Calculated properties

orthorhombic zinc monoantimonide(010) surface (space group Pbca), thickness t = 11.7 Å by HSE06@PBE (remark: doubtful) => computed band gap 0.8 eV; vs measured: bulk ZnSb (orthorhombic, Pbca): band gap = 0.5 eV (indirect)
r-boron nitride (space group R3m), 2D sheet, 2 layers thick by DFT-LDA => computed band gap 4.3 eV; vs measured: BN (R3m): optical gap = 6.15 eV (film, 1 layer, 4 K, deep-UV reflectance contrast)
hafnium zirconate(010) surface (space group Cmmm), thickness t = 3.5 Å by DFT (PBE) => work function 5.7 eV
Pb2GeSi5 (space group Cmm2), Al substituting for Pb, 25% Al by DFT (PBE) => density of states within about 0.4 eV of the Fermi level 0.203 states/eV per atom
H2CdO2 (space group P-3m1), neutral H interstitial, under +1% of biaxial strain in the (0001) plane (on the ordered crystal's own axes), 45-atom cell by PBE+D3(BJ) => largest shift of a host atom 0.832 Å
4H-CdI2 (space group P63mc), sheet, 3 layers by DFT-LDA => electron affinity 4.2 eV
InAl2As3(11-20) surface (space group P3m1), thickness t = 6.2 Å by DFT (PBEsol) => ionization energy 5.3 eV
gallium(III) phosphide(110) surface, thickness t = 3.8 Å by DFT (PBE) => ionization energy 5.6 eV; vs measured: ionisation energy = 6.01 eV ((110) face)
Fe4TeS7 (space group R3) by DFT (PBE) => volume 14 Å³/atom
RuNi (space group P4/mmm) by r2SCAN+rVV10 (remark: doubtful: it includes the strain energy of another functional's geometry) => formation energy 0.2 eV/atom
Mg2SnBr6 (space group C2/m), 2D sheet, 2 layers thick by TPSS => electron affinity 3.4 eV
Pb4SO3, 2D sheet by SCAN => electron affinity 2.6 eV